Experiment gives Sn2S3 (Pnma) a band gap of 1.09 eV. When Sn₂S₃ in C2/m is calculated with evGW0@r2SCAN, the calculated band gap is 0.82 eV.
When PbTiO₃ in R3m (at the lattice parameters of PbHfO₃) is calculated with hybrid DFT (HSE06), the calculated band gap is 4.11 eV.
Measurements on CdTe (P63mc) find a band gap of 1.47 eV (film, UV-Vis absorption). We ran hybrid DFT (HSE06) on wurtzite CdTe in P6₃mc (shear strain of +3% between the [11-20] and [1-100] directions) and found that its calculated band gap is 1.48 eV.
We ran DD-RSH-CAM+SOC on Zn₅S₂SeTe₂ in Cm and found that its calculated band gap is 2.33 eV.
When MgZn2Se3 in P31m (on the lattice of MgZn2S3) is calculated with MN12-SX, the calculated band gap is 3.33 eV.
When AgAuCuSbSe₄ in P222 (at the lattice parameters of AgAuCuSbTe₄) is calculated with DFT (PBEsol), the calculated band gap is 0.00 eV.
When ordered Hg₀.₂₅Zn₀.₇₅S in Cm is calculated with hybrid DFT (HSE06), the calculated band gap is 2.24 eV.
As measured, Cd2BaP2 (P-3m1) has a band gap of 1.46 eV (powder, photoluminescence). We ran hybrid DFT (HSE06) on Cd2BaP2 in I4/mmm and found that its calculated band gap is 0.70 eV.
We ran hybrid DFT (HSE06) on MoNb₂TaC₄ in Pmmm and found that its calculated band gap is 0.00 eV.
We ran DFT (PBEsol) on Ba3Sr2CaSi2Cl4 in C2 (remark: doubtful: it relaxed to a cell whose proportions differ from the given one's by over 8%) and found that its calculated band gap is 0.00 eV.
We ran HISS on BaTiAs2 in P63/mmc (+1.2% biaxial strain in the (0001) plane) and found that its calculated band gap is 0.00 eV.
When ordered Cs₀.₄Li₀.₆I in C2/m (at 4 GPa) is calculated with hybrid DFT (HSE06), the calculated band gap is 4.80 eV.